When Bi$_{3}$SeCl$_{7}$ (space group P3m1) is calculated with DFT-HSE06, the theoretical least direct gap is 3.56 eV and the theoretical band gap with spin-orbit coupling is 2.42 eV.
We ran DFT-HSE06 on Mn$_{3}$Ge$_{5}$Br$_{16}$ (space group Cm) and found that its theoretical least direct gap is 3.75 eV and its theoretical band gap with spin-orbit coupling is 3.58 eV.
We ran r²SCAN+U on PbFe$_{2}$O$_{9}$P$_{2}$ (space group Pmc2$_{1}$) and found that its theoretical least direct gap is 2.15 eV and its theoretical band gap with spin-orbit coupling is 1.90 eV.
When Ge$_{2}$As$_{2}$Te$_{5}$ (space group P$\bar{3}$m1) is calculated with DFT-HSE06, the theoretical least direct gap is 0.53 eV.
We ran DFT-HSE06 on Nb$_{4}$Ti$_{3}$Ba$_{8}$O$_{24}$ (space group P3m1) and found that its theoretical least direct gap is 3.64 eV, its density is 6.08 g/cm³ and its energy above competing phases is 17 meV/atom.
We ran PBE0 on perovskite GaGdO$_{3}$ and found that its theoretical least direct gap is 6.45 eV, its theoretical band gap with spin-orbit coupling is 6.44 eV, its density is 8.14 g/cm³ and its energy above competing phases is 39 meV/atom.
When wulfenite (MoPbO$_{4}$) (space group I4$_{1}$/a) is calculated with DFT-HSE06, the theoretical least direct gap is 3.88 eV.
When Ti$_{5}$BaO$_{11}$ (space group P2$_{1}$/c) is calculated with DFT-HSE06, the theoretical least direct gap is 4.29 eV.
When rock salt CsF is calculated with DFT-r2SCAN, the theoretical least direct gap is 6.22 eV.
We ran DFT-HSE06 on BaTi4O9 (space group Pmmn) and found that its theoretical least direct gap is 4.71 eV and its theoretical band gap with spin-orbit coupling is 4.45 eV. In the lab, BaTi4O9 (Pmmn) shows a band gap of 3.7 eV.
When WO$_{3}$ (space group Pnma) is calculated with DFT-HSE06, the theoretical least direct gap is 3.00 eV, the theoretical band gap with spin-orbit coupling is 2.87 eV and the density is 7.00 g/cm³. Experimentally, WO3 (P21/c) has a smallest direct gap of 3.5 eV (direct optical gap, photoelectrochemical), a band gap of 2.7 eV and a density of 7.16 g/cm³.
We ran DFT-HSE06 on BiInTe3 (space group P21/m) and found that its theoretical least direct gap is 0.71 eV and its theoretical band gap with spin-orbit coupling is 0.23 eV.
We ran DFT-HSE06 on Al$_{3}$Sr$_{3}$Ge$_{2}$SbO$_{14}$ (space group P321) and found that its theoretical least direct gap is 5.55 eV.
When beta-TeO$_{3}$ is calculated with DFT-HSE06, the theoretical least direct gap is 3.02 eV, the theoretical band gap with spin-orbit coupling is 3.02 eV, the density is 6.32 g/cm³ and the energy above competing phases is -15 meV/atom. When TeO3 (R-3c) is measured, the band gap is 3.1 eV (reanalysis of a published diffuse reflectance spectrum) and the density is 5.1 g/cm³.
When SnBeCu$_{2}$Te$_{4}$ (space group Pmn2$_{1}$) is calculated with DFT-HSE06, the theoretical least direct gap is 0.61 eV and the theoretical band gap with spin-orbit coupling is 0.24 eV.
When Ga$_{2}$TeS$_{5}$ (space group P1) is calculated with DFT-HSE06, the theoretical least direct gap is 2.73 eV.